First-principles data

ZrS$_2$ (P6$_3$mc), (0001) plane strained biaxially by -4.5%
functional: rev-vdW-DF2
remark: without LO-TO splitting
highest optical phonon frequency at Γ: 373 cm⁻¹
experiment: unstrained ZrS2 (P-3m1): highest zone-centre phonon 335 cm⁻¹ (Raman at room temperature)